crystal & space group & case & functional & remark & result & lab value \\
\hline
zinc tin trioxide (ZnSnO3) & R3c, rhombohedral & [0001] axis strained uniaxially by -0.75% & rigid-ion Morse (force field) & - & ΔE vs. the undeformed cell 0.460 meV per atom; uniaxial stress (tension positive) -1.787 GPa & - \\
CsCl-type TiZn & - & - & PET-OMat-S (machine-learned potential) & - & V/N 15.6 A^3/atom & - \\
ruthenium nickel silicide (RuNiSi2) & P4/mmm, tetragonal & - & r2SCAN & - & V/N 11.7 A^3/atom & - \\
ZrNb2MoN4 & Cm & +2% biaxial strain in the (100) plane & PET-OMat-S (machine-learned potential) & - & ΔE vs. the undeformed cell 12.02 meV per atom; mean biaxial stress (tension positive) 8.030 GPa & - \\
potassium yttrium sulfide (KYS2) & R-3m, rhombohedral & ε_biax = +3% in the (0001) plane, all other strains zero & PBE & without LO-TO splitting & top zone-centre optical mode 247 cm⁻¹ & - \\
Mn6GaBi intermetallic & P-6m2, hexagonal & - & LDA & doubtful & V/N 12.4 A^3/atom & - \\
columbium carbide (NbC) & P63/mmc, hexagonal & - & PBEsol & - & heat of formation -0.54 eV per atom & NbC (NaCl type, Fm-3m): formation enthalpy -33 kcal/mol, or -0.716 eV/atom (298 K) \\
Fe2PtPd intermetallic & P4/mmm, tetragonal & - & MACE-MPA-0 (machine-learned potential) & - & elastic stiffness constant C44 99.95 GPa; ν (Hill average) 0.313; v_L (polycrystal) 4.890 km s⁻¹; transverse acoustic velocity v_T in polycrystalline form 2.551 km s⁻¹; Θ_D (elastic) 352.2 K & - \\
LuGdTe2 & R-3m & - & LDA (VWN) & - & average Fermi velocity 2.782 10⁵ m/s; largest on-site spin moment 6.795 Bohr magnetons & - \\
PtRh4Al5 intermetallic & P4/m, tetragonal & - & PBEsol & - & electronic density of states near the Fermi level (within about 0.2 eV) 0.270 states/eV per atom & - \\
nickel cadmium zinc oxide (NiCdZnO3) & Imm2, orthorhombic & - & PBEsol & - & net spin moment 0.34 Bohr magnetons per atom & - \\
AgBSi & P63/mmc, hexagonal & - & PBEsol & - & electronic density of states near the Fermi level (within about 0.2 eV) 0.149 states/eV per atom & - \\
rutile germanium(IV) oxide & P42/mnm, tetragonal & - & LDA & - & heat of formation -2.04 eV per atom & formation enthalpy -580.1 kJ/mol (298.15 K) \\
CuGaAl intermetallic & Fmmm, orthorhombic & - & PBE & - & heat of formation -0.11 eV per atom & - \\
lead hafnium titanium oxide (Pb2HfTiO6) & I4mm, tetragonal & - & RPBE & - & harmonic mean of the directional hole effective masses 0.531 m_e & - \\
gallium aluminum arsenide (Ga2AlAs3) & Imm2, orthorhombic & - & GFN1-xTB (tight binding) & without LO-TO splitting & top zone-centre optical mode 325 cm⁻¹ & - \\
Cd3SeTe2 & Imm2, orthorhombic & - & PBE & - & calculated direct band gap 0.442 eV & - \\
manganese aluminum oxide (Mn2AlO4) & Imma, orthorhombic & ε_biax = +1.5% in the (001) plane, all other strains zero & CHGNet 0.3.0 (machine-learned potential) & - & ΔE vs. the undeformed cell 3.723 meV per atom; mean biaxial stress (tension positive) 3.893 GPa & - \\
yttrium scandium gallium nitride (YSc2GaN4) & I4/mmm, tetragonal & - & r2SCAN+D3(BJ) & - & frequency of the lowest Γ-point optical mode (negative values denote imaginary frequencies) -168.4 cm⁻¹ & - \\
manganese tin tantalum oxide (MnSnTa2O8) & C2/m, monoclinic & +0.8% (100) biaxial strain & PBE & - & V/N 15.4 A^3/atom & - \\
elemental selenium (Se) & Pmma, orthorhombic & - & PBEsol & - & unit-cell edge length a 7.888 Å; b-axis length 2.769 Å; lattice constant c 4.039 Å; ρ_calc 5.946 g cm⁻³; mean NN distance 2.652 Å; minimum first-shell distance around Se 2.652 Å & Se (gray (metallic), hexagonal, P3121): density 4.81 g/cm³ (293 K) \\
barium zirconium titanium oxide (Ba3ZrTi2O9) & P4mm, tetragonal & -1% (001) biaxial strain & PBEsol & - & unit-cell edge length a 4.011 Å; lattice constant c 12.30 Å; ρ_calc 6.235 g cm⁻³; mean NN distance 2.125 Å; minimum first-shell distance around O 1.836 Å; maximum first-shell bond length around oxygen 2.148 Å & - \\
La2PbTiO6 & R-3 & +1.2% biaxial strain in the (0001) plane & PBE & - & V/N 15.7 A^3/atom & - \\
CsAgO & I4/mmm & started as I4/mmm & PBE & - & V/N 28.8 A^3/atom & volume 26.96 Å³/atom (diffraction) \\